First-principles data

formula, symmetry, case, theory, remark, result, experiment
Cs2SeBr3I3, R3m, -, DFT (PBEsol), doubtful, conduction-band effective mass 0.31 m₀, -
GaAl2Sb3, P3m1, at 1 GPa, PET-OMat-S (machine-learned potential), -, mean atomic volume 29.6 Å³ per atom, -
β-lithium sulphate, -, -2.25% uniaxial strain along [010], DFT (PBEsol), -, mean atomic volume 11.8 Å³ per atom, unstrained Li2SO4 (P21/c): volume = 11.70 Å³/atom (diffraction)
VTa2NbC4, Pmm2, -, DFT (PBEsol), -, bulk modulus B 327 GPa, -
CaMg2Sb2, P-3m1, +0.5% uniaxial strain along [11-20], DFT (PBE), -, mean transverse strain ε_trans -0.128 %, -
cubic perovskite strontium stannate, -, at 2.5 GPa, DFT (PBEsol), -, conduction-band effective mass 0.21 m₀, -
LiBiCrO4, P4322, -, DFT (r2SCAN), -, highest spin magnetic moment among all atomic sites 1.890 μB, -
Co8PN, P-42m, -, DFT (PBEsol), -, theoretical density 7.696 g/cm^3; mean nearest-neighbor separation 1.949 Å; a 3.442 Å; c 9.409 Å; P-site bond length averaged over the 4 nearest neighbours 2.154 Å, -
LaMnSi, P4/nmm, spins alternating (100) planes, DFT (PBEsol), -, mean atomic volume 20.2 Å³ per atom, -
Ga3Al2N2As3, R3m, -, DFT-LDA, -, density of states N(E) averaged over approximately E_F ± 0.2 eV 0.068 states/eV per atom, -
Co2PdNiGe4, Pm, "+2% uniaxial strain along [010], other dimensions held", DFT (PBE), -, theoretical bandgap 0.00 eV, -
Ti2Hf3Nb2C7, Imm2, -, DFT (r2SCAN), -, density of states N(E) averaged over approximately E_F ± 0.4 eV 0.227 states/eV per atom, -
ordered Sc0.25Al0.75N, Pm-3m, at 4 GPa, DFT (r2SCAN), without LO-TO splitting, highest-frequency Γ mode without LO–TO splitting 740 1/cm, -
CuInCl4, P2/m, at 8 GPa, GW (G0W0@PBE), -, theoretical bandgap 1.79 eV, -
Ta2S5, P2/m, at 3 GPa, DFT (PBEsol), -, density of states N(E) averaged over approximately E_F ± 0.2 eV 0.538 states/eV per atom, -
In4NP2Sb, P-4m2, -, LAK, doubtful: it includes the strain energy of another functional's geometry, enthalpy of formation -0.18 eV/atom, -
Cs3LuBr6, Fm-3m, -, DFT (r2SCAN), -, conduction-band effective mass 0.39 m₀, -
CoNiCuAl3, Cmcm, -, PET-OMat-S (machine-learned potential), -, mean atomic volume 12.5 Å³ per atom, -
TiNbO4, I-4m2, +1.5% uniaxial strain along [100], DFT-LDA, -, density of states N(E) averaged over approximately E_F ± 0.2 eV 0.671 states/eV per atom; spin polarisation near the Fermi level 36.61 %; highest spin magnetic moment among all atomic sites 0.304 μB, -
ScGaAl2N4, Pm, -, DFT-LDA, -, conduction-band effective mass 0.33 m₀, -
ZnAl2, P-3m1, -3% biaxial strain in the (0001) plane, DFT (PBEsol), "doubtful: the k-mesh, or the interpolation on it, may be too coarse; without LO-TO splitting", highest-frequency Γ mode without LO–TO splitting 267 1/cm, -
α-titanium sesquioxide, -, -0.5% uniaxial strain along [11-20], DFT (PBE), -, a 5.102 Å; theoretical density 4.537 g/cm^3; mean nearest-neighbor separation 2.019 Å, "unstrained Ti2O3 (corundum, R-3c): a = 5.155, c = 13.61 Å; unstrained Ti2O3 (trigonal, R-3c): density = 4.6 g/cm³"
B11 ZrAg, -, -1.5% biaxial strain in the (100) plane, EAM (force field), -, E_strain 0.732 meV atom⁻¹; mean in-plane stress σ_∥ (positive = tensile) -0.337 GPa, -
lanthanum titanium trioxide, P3m1, -, DFT (PBE), -, enthalpy of formation -2.89 eV/atom, -